With TPSS, we obtain for a two-dimensional structure of SnS2 (tin(IV) sulfide) an electron affinity of 5.17 eV. Calculations on GaAlSe3 [R-3] with MACE-MPA-0 (machine-learned potential) yield an elastic constant C11 of 82.02 GPa, an elastic constant C12 of 73.35 GPa, an elastic constant C13 of 19.77 GPa, an elastic constant C33 of 56.70 GPa and an elastic constant C44 of -12.74 GPa. With PBEsol, we obtain for ScP2S4Cl [P4/mmm] a volume of 22.1 Å³ per atom. With LDA, we obtain for BaCaZr2O6 [P4/mmm] a formation energy of -3.55 eV per atom. With PBE, we obtain for GaBiO4 [P3_121] (+3% (0001) biaxial strain) an energy relative to the unstrained cell of 2.237 meV/atom and a mean in-plane stress, positive in tension of 0.925 GPa. Calculations on ordered Sn0.5Ge0.5 [P3m1] with PBEsol yield a shear modulus (Hill average) of 24.18 GPa, a Young's modulus (Hill average) of 62.50 GPa, an elastic constant C11 of 80.04 GPa, an elastic constant C12 of 36.48 GPa, an elastic constant C13 of 29.60 GPa and an elastic constant C33 of 101.2 GPa. With r²SCAN, we obtain for TaV2MoCN3 [P3m1] (remark: doubtful: it includes the strain energy of another functional's geometry) a formation energy of -0.83 eV per atom. Calculations on B2 ScAg [Pm-3m] with PBE yield a volume of 20.3 Å³ per atom. Measurements on it find a volume of 19.86 Å³/atom (diffraction). With PBEsol, we obtain for MgCdSSe [R3m] (uniaxial strain ∥ [0001]: +1.2%) a volume of 25.5 Å³ per atom. Calculations on ordered Ga0.5Al0.5P [P3m1] (uniaxial strain ∥ [0001]: -0.8%) with PET-MAD-S 1.6 (machine-learned potential) (remark: without LO-TO splitting) yield a highest zone-center phonon frequency of 436 cm⁻¹. Calculations on Pb2LaNbO6 [Pmm2] with rVV10 yield a mean electron effective mass of 0.40 electron masses. With PET-OMat-S (machine-learned potential), we obtain for ScYN2 [C2/m] a shear modulus (Hill average) of 126.3 GPa and a Young's modulus (Hill average) of 302.9 GPa.